Formula, Space group, Case, Method, Remark, Result, experimental value
scandium bismuth iron oxide ScBi2FeO6, R3, -1.2% biaxial strain parallel to (0001), PBEsol, -, V/N 12.8 Å³ per atom, -
indium gallium sulfide InGaS3, R-3, -, PBE, doubtful: the gap is so narrow that the bands may be inverted, harmonic average of the effective mass of holes over crystal directions 0.643 m₀, -
CuPt-ordered Ga0.5Al0.5As, -, -, r2SCAN0, -, calculated band gap 2.33 eV, -
wurtzite GaAs, P63mc, -, GFN1-xTB (tight binding), -, isotropic shear modulus μ (Hill approximation) 28.08 GPa; aggregate Young's modulus Y (VRH) 71.71 GPa; elastic modulus C11 95.55 GPa; elastic modulus C12 36.20 GPa; elastic modulus C13 25.57 GPa; elastic modulus C33 116.3 GPa, "GaAs (F-43m): Young's modulus 116 GPa; GaAs (zincblende, F-43m): shear modulus 48.8 GPa (isotropic polycrystal average)"
manganese indium carbide Mn3InC, Pm-3m, cell parameters taken from Ti3InC, revPBE, -, calculated band gap 0.00 eV, -
ordered SnS1.25Se0.75, Cm, -2% biaxial strain parallel to (001), LDA, doubtful, harmonic average of the effective mass of holes over crystal directions 0.624 m₀, -
Sr-Ga-Al compound SrGa2Al2, Imm2, -, PBE, -, V/N 22.1 Å³ per atom, -
Ru-Mo compound Ru2Mo, P-3m1, -, PET-OMAD-S (machine-learned potential), -, ΔH_f 0.26 eV per atom, -
face-centered tetragonal In, -, -, rSCAN, -, calculated band gap 0.00 eV, "band gap 0 eV (a metal, no gap)"
AuO2, Fm-3m, -, PBEsol, -, V/N 11.2 Å³ per atom, -
ordered W0.5Mo0.5O3, -, sheet, HSEsol, -, calculated smallest direct gap 3.352 eV, -
ordered Ge0.5Si0.5O2, I-4m2, cell parameters taken from SnSiO4, SevenNet-0 (machine-learned potential), -, min. optical phonon freq. at Γ (imag. as negative) 68.76 cm⁻¹, -
lanthanum lutetium aluminum oxide LaLuAl2O6, P4/mmm, -, LAK, -, m_e* 0.52 m₀, -
WGeSiO6, P2, +3% uniaxial strain along [001], PBE, -, calculated band gap 0.61 eV, -
MgSiO3, Cm, -, HSE06@PBE, -, calculated band gap 3.44 eV, "MgSiO3 (enstatite, Pbca): band gap 8.8 eV (300 K, normal-incidence specular reflectance)"
ZnGeN2, P3m1, -, MACE-MPA-0 (machine-learned potential), -, V/N 12.1 Å³ per atom, ZnGeN2 (Pna21): volume 11.40 Å³/atom (diffraction)
thortveitite-type Sc2Si2O7, -, -3% biaxial strain parallel to (001), rigid-ion Morse (force field), -, V/N 11.3 Å³ per atom, unstrained Sc2Si2O7 (C2/m): volume 11.47 Å³/atom (diffraction)
ZrFeP, P-62m, -, SevenNet-l3i5 (machine-learned potential), -, V/N 14.2 Å³ per atom, -
rubidium tantalum niobium oxide Rb3Ta2NbO9, P-3m1, cell parameters taken from K3Ta2NbO9, PBE, -, ⟨d_NN⟩ 2.180 angstrom; average Rb-site bond length (12 nearest neighbors) 2.848 angstrom, -
HfTiMo2CN3, P3m1, uniaxial strain ∥ [1-100]: +1.2%, PET-OMAD-S (machine-learned potential), -, E_strained − E_unstrained 1.780 meV/atom; uniaxial normal stress (compression negative) 4.639 GPa, -
ScInO2Se, P2/m, 20 GPa, LDA, -, V/N 13.7 Å³ per atom, -
barium strontium titanium oxide BaSr2Ti3O9, P-3m1, -, PBEsol, -, V/N 12.0 Å³ per atom, -
gold bismuth chloride AuBiCl4, C2/m, -, PBE+D3(BJ), doubtful, harmonic average of the effective mass of holes over crystal directions 1.775 m₀, -
lithium tantalum oxide LiTaO3, Cmcm, -, PBE, -, min. optical phonon freq. at Γ (imag. as negative) 78.95 cm⁻¹; direction-averaged optical dielectric constant 3.201; long-wavelength refractive index n_∞ averaged over polarisation directions 1.789, "LiTaO3 (R3c): electronic permittivity 4.5 (single crystal, in the basal plane, 300 K, infrared reflectivity fit), refractive index 2.176 (single crystal, n0)"